Task: estimate the PBEsol result for the Sc-Hf-Cu compound ScHfCu4 in P4/mmm, tetragonal.
Answer: heat of formation -0.2 eV/atom

Task: estimate the r2SCAN+rVV10 result for ordered Cs0.5Li0.5BeI1.5Br0.5Cl in P1, triclinic.
Answer: heat of formation -1.4 eV/atom

Q: What does HSEsol give for AlBe3AsTe3 in Pmn21, orthorhombic?
A: The heat of formation is -0.5 eV/atom.

Q: What does HSE06 give for Ag3AsO4 in Pmn21, orthorhombic?
A: The heat of formation is -0.7 eV/atom.
Measurements on Ag3AsO4 (P-43n) find a formation enthalpy of -634 kJ/mol (at 298 K).

Q: What does r2SCAN give for ordered Hf0.5Zr0.5B2 in P6/mmm, hexagonal?
A: The heat of formation is -1.1 eV/atom.

Task: estimate the r2SCAN+rVV10 result for RbNbS2 (rubidium niobium sulfide) in P63/mmc, hexagonal.
Answer: heat of formation -1.4 eV/atom

Q: What does r2SCAN+U+rVV10 give for NiAs2O6 in P-31m, trigonal?
A: The heat of formation is -1.4 eV/atom.

Task: estimate the r2SCAN result for K2NiF6 (potassium nickel fluoride) in P63mc, hexagonal.
Answer: heat of formation -2.5 eV/atom
Measurements on K2NiF6 (Fm-3m) find a formation enthalpy of -1963 kJ/mol (at 298 K, by solution calorimetry).